Calculations on KYZr$_{2}$O$_{6}$ (P4/mmm) with MACE-MPA-0 (machine-learned potential) yield an atomic volume of 14.2 Å³ per atom.
Calculations on Sr$_{2}$InNbS$_{6}$ (Pmm2) with PBEsol yield an atomic volume of 25.1 Å³ per atom.
Calculations on α-Pt$_{2}$Si with r²SCAN yield an atomic volume of 15.5 Å³ per atom. Experiment gives it a volume of 15.49 Å³/atom (diffraction).
Calculations on Co2PtPdSi2 (P-4m2) (+1.5% uniaxial strain along [001]) with PET-OMAD-S (machine-learned potential) yield an atomic volume of 13.4 Å³ per atom.
Calculations on ordered Cd$_{0.4}$Zn$_{0.6}$S (R3m) with PBEsol yield an atomic volume of 21.4 Å³ per atom.
With MACE-MPA-0 (machine-learned potential), we obtain for Au$_{2}$Ni$_{3}$In$_{2}$ (Cm) an atomic volume of 17.1 Å³ per atom.
Calculations on ordered NbAs$_{0.5}$P$_{0.5}$ (Cm) (uniaxial strain ε = -4.5% along [100]) with PET-MAD-S 1.6 (machine-learned potential) yield an atomic volume of 16.4 Å³ per atom.
With PBEsol, we obtain for RuCoSi4 (R-3m) (at 10 GPa) an atomic volume of 13.0 Å³ per atom.
Calculations on AgGaOS (P3m1) (under 5 GPa pressure) with PBEsol yield an atomic volume of 15.4 Å³ per atom.
With PET-MAD-S 1.6 (machine-learned potential), we obtain for ordered Si$_{0.5}$Ge$_{0.5}$ (P$\bar{6}$m2) an atomic volume of 21.5 Å³ per atom.
With PBEsol, we obtain for Mn2Co3Ni3 (Pmm2) an atomic volume of 10.4 Å³ per atom.
Calculations on NiW$_{2}$ (Fm$\bar{3}$m) with AM05 yield an atomic volume of 15.4 Å³ per atom.
With r²SCAN, we obtain for ordered Cs$_{0.5}$Li$_{0.5}$TaO$_{3}$ (Fm$\bar{3}$m) an atomic volume of 13.1 Å³ per atom.
Calculations on ordered Sc$_{0.5}$In$_{0.125}$Al$_{0.375}$N (C2/m) (uniaxial strain ε = +1% along [100]) with PBE yield an atomic volume of 10.6 Å³ per atom.
With PBE, we obtain for NbMoSi$_{4}$ (Cmmm) an atomic volume of 14.2 Å³ per atom.
Calculations on B1 InN with PBEsol yield an atomic volume of 12.6 Å³ per atom. In the lab, InN (P63mc) shows a volume of 15.39 Å³/atom (diffraction).